beta-TaON (space group P21/c)
functional: HSE06 hybrid DFT
theoretical band gap: 3.2 eV
observed: band gap 2.5 eV

Ti5OsNb18O36 (space group P3, no. 143)
functional: r2SCAN+U
theoretical band gap: 0.3 eV

SrMg2O3 (space group Immm, no. 71)
functional: HSE06 hybrid DFT
theoretical band gap: 5.0 eV

wurtzite-stannite Cu2CdGeS4
functional: DD-r2SCANH with spin-orbit coupling
theoretical band gap: 1.7 eV
observed: band gap 2.05 eV (orthorhombic wurtzite-like, quoted from earlier experiment)

orthorhombic Cs3Sb2Cl9
functional: HSE06 hybrid DFT
theoretical band gap: 2.9 eV
observed: optical gap 2.98 eV (orthorhombic beta phase, UV-vis diffuse reflectance)

PbEr2I2 (space group R-3m)
functional: HSE06+D3
remark: 4f levels left out
theoretical band gap: 0.2 eV

Pb7ZnZr8O24 (space group P1)
functional: B3LYP
theoretical band gap: 4.6 eV

Bi3InTe6 (space group R3m, no. 160)
functional: HSE06 hybrid DFT
theoretical band gap: 0.3 eV

Mg2VN3 (space group Cmc21, no. 36)
functional: HSE06 hybrid DFT
theoretical band gap: 3.1 eV

BaMg3Cd12Te16 (space group I-43m, no. 217)
functional: HSEsol
theoretical band gap: 1.8 eV

Sn3SiO8 (space group P3221)
functional: HSE06 hybrid DFT
theoretical band gap: 3.9 eV

L12 MnZn3
functional: r2SCAN meta-GGA
theoretical band gap: 0.0 eV

Y2ZnO4 (space group C2/m, no. 12)
functional: HSE06 hybrid DFT
theoretical band gap: 4.6 eV

AlSiO3 (space group P-31m, no. 162)
functional: r2SCAN meta-GGA
theoretical band gap: 5.9 eV

H-phase Ti2AlC
functional: HSE06 hybrid DFT
theoretical band gap: 0.0 eV
observed: band gap 0 eV (MAX phase, a metal, no gap)

Ba2La2O5 (space group Pnma)
functional: HSE06 hybrid DFT
theoretical band gap: 4.0 eV

Cu3Ir4O12 (space group Im-3)
functional: r2SCAN meta-GGA
theoretical band gap: 0.0 eV

KSrVO4 (space group P212121, no. 19)
functional: HSE06 hybrid DFT
theoretical band gap: 5.5 eV

tetragonal Mn2B
functional: r2SCAN meta-GGA
theoretical band gap: 0.0 eV
observed: Mn2B (phase not stated): band gap 0 eV (a metal, no gap)

SrZn4O5 (space group P3m1)
functional: r2SCAN+rVV10
theoretical band gap: 0.4 eV

TaWTe4 (space group Pmn21)
functional: r2SCAN+rVV10
theoretical band gap: 0.0 eV

In4Se3 (space group Pnnm)
functional: HSE06 hybrid DFT
theoretical band gap: 0.6 eV
observed: band gap 0.65 eV

CaIn2P2 (space group P63/mmc, no. 194)
functional: HSE06 hybrid DFT
theoretical band gap: 1.1 eV

Nb4O5 (space group P42/nmc, no. 137)
functional: HSE06 hybrid DFT
theoretical band gap: 0.9 eV